First-principles data

Calculations on wurtzite cadmium oxide with AM05 yield an average volume per atom of 16.2 Å^3/atom. In the lab, CdO (Fm-3m) shows a volume of 12.94 Å³/atom (diffraction).

Calculations on cubic lanthanum dihydride ((110) plane strained biaxially by +3%, remaining dimensions unchanged) with MS-PBEl yield an electronic DOS in a window of about ±0.2 eV centered on the Fermi energy of 0.322 states/eV per atom, an average band velocity magnitude at E_F of 5.117 10⁵ m/s, a strain energy of 11.73 meV per atom and a half-trace of the in-plane stress tensor (compression negative) of 4.066 GPa.